Simulation summary

DFT-HSE06 gives tetragonal Zn3GeAs2Se2 (space group P-4m2, #115) a calculated E_gap of 0.99 eV. DFT-r2SCAN predicts that Lu2O3 (space group Ia-3) has a calculated E_gap of 4.08 eV. In the lab, it shows a band gap of 5.79 eV (optical spectra). DFT-HSE06 gives tetragonal lithium indium telluride (space group P-4m2, #115) a calculated E_gap of 1.69 eV. In experiments on LiInTe2 (tetragonal, I-42d), the band gap is 1.5 eV (direct). DFT-HSE06 predicts that monoclinic Cu6Cr3RhMo4O24 (space group C2/c, #15) has a calculated E_gap of 1.83 eV. DFT-HSE06 gives Li2TiS3 (space group C2/c) a calculated E_gap of 1.68 eV. DFT-r2SCAN gives PtBe4Al (space group F-43m) a calculated E_gap of 0.00 eV. HSEsol gives ZnTi3O7 (space group Cc) a calculated E_gap of 3.99 eV. DFT-HSE06 gives Ge9Si (space group R3m) a calculated E_gap of 0.87 eV.